First-principles data

compound & symmetry & case & functional & remark & volume [Å³/atom] & expt. \\
\hline
rhombohedral Cd$_2$Sn$_2$ZnSe$_5$ (cadmium tin zinc selenide) & R3m & under an applied pressure of 1.5 GPa & PBEsol & - & 22.5 & - \\
ordered In₀.₆Al₀.₂Ga₀.₂P₀.₄As₀.₆ & Pm & -0.8% uniaxial deformation along [001] & PBEsol & - & 24.8 & - \\
tetragonal Pb$_2$RuTaO$_6$ (lead ruthenium tantalum oxide) & P4/mmm & - & r2SCAN & - & 13.0 & - \\
Co3Pt4Cu & P4/mmm & - & EAM (force field) & - & 12.9 & - \\
monoclinic Sr$_2$CuAuO$_4$ (strontium copper gold oxide) & C2/m & - & LDA & - & 14.2 & - \\
monoclinic C$_5$Cl$_3$BrOS & P2$_1$/c & - & r2SCAN+D3(BJ) & - & 19.8 & - \\
orthorhombic strontium pyrotantalate (Sr$_2$Ta$_2$O$_7$) & Cmc2$_1$ & uniaxially strained by +0.75% along [010] & SevenNet-l3i5 (machine-learned potential) & - & 14.5 & unstrained Sr2Ta2O7 (Cmc21): volume = 13.84 Å³/atom (diffraction) \\
cubic La$_6$C$_2$SnSb & Fm-3m & - & WC & - & 27.5 & - \\
SrAuGe2 & Cmcm & +2% biaxial strain in the (001) plane & r2SCAN & - & 23.3 & - \\
zinc aluminate spinel & Fd-3m & uniaxially strained by -0.5% along [110] & HSE06 & - & 9.4 & unstrained ZnAl2O4 (Fd-3m): volume = 9.46 Å³/atom (diffraction) \\
rhombohedral Ta-W-Co-Cu compound TaWCo$_3$Cu & R3m & - & HSEsol & - & 12.7 & - \\
orthorhombic Ta-Nb-Mo-W compound TaNb$_2$MoW$_{12}$ & Fmmm & under an applied pressure of 8 GPa & r2SCAN & - & 15.8 & - \\
orthorhombic tridymite (silicon dioxide) & C222$_1$ & - & rev-vdW-DF2 & - & 14.3 & volume = 15.08 Å³/atom (diffraction) \\
Cd4ZnSTeSe3 & C2 & +1.6% uniaxial strain along [010] & r2SCAN & - & 28.1 & - \\
monoclinic C$_{28}$H$_{22}$O$_2$S$_4$ & P2$_1$/c & under an applied pressure of 4 GPa & r2SCAN+D3(BJ) & - & 8.9 & C28H22O2S4 (P21/c) at ambient pressure: volume = 10.96 Å³/atom (173 K, diffraction) \\
MgAg2SiTe4 & I-42m & -0.5% uniaxial strain along [110] & r2SCAN & - & 31.2 & - \\
GaMo$_2$C MAX phase & P6$_3$/mmc & uniaxially strained by +1.5% along [11-20] & r2SCAN & - & 13.4 & - \\
orthorhombic V-Mo compound V$_{11}$Mo & Immm & - & r2SCAN & - & 13.4 & - \\
hexagonal ZnPbTi$_4$N$_2$ (zinc lead titanium nitride) & P-6m2 & +0.8% (0001) biaxial strain & HSE06 & - & 14.1 & - \\
Ag2LiSbS4 & I-42m & - & HSEsol & - & 22.9 & - \\
cesium sodium scandium chloride double perovskite & Fm-3m & +2% (001) biaxial strain & PBEsol & - & 29.1 & - \\
NiIr2Se4 & C2/m & -2.4% uniaxial strain along [001] & PBEsol & - & 17.5 & - \\
rhombohedral GaIn$_3$AsSb$_3$ & R3m & - & PET-OMat-S (machine-learned potential) & - & 33.2 & - \\
orthorhombic Co-Au-In-Sn compound Co$_2$Au$_2$In$_3$Sn & Pmm2 & - & PBEsol & - & 18.2 & - \\
BeHgZn2S4 & R3m & - & BEEF-vdW & - & 20.5 & - \\
trigonal Co-Ru-Al compound CoRuAl & P3m1 & - & PET-OMat-S (machine-learned potential) & - & 13.3 & - \\
cubic Cu-Ag compound Cu$_7$Ag & Fm-3m & - & LDA & - & 11.6 & - \\
α-elemental mercury & - & - & r2SCAN & doubtful: it relaxed to a cell whose proportions differ from the given one's by over 8% & 27.2 & volume = 23.35 Å³/atom (diffraction) \\
FeCuSi & Cmcm & - & PBEsol & - & 11.1 & - \\
cubic Zr-Au-In compound ZrAuIn & P-43m & - & PBEsol & - & 22.9 & - \\
orthorhombic Nb-Rh compound Nb$_2$Rh & Fmmm & - & PBEsol & - & 16.2 & - \\
tetragonal Ag$_2$BeGeO$_4$ & I-4 & - & HSE06 & - & 11.9 & - \\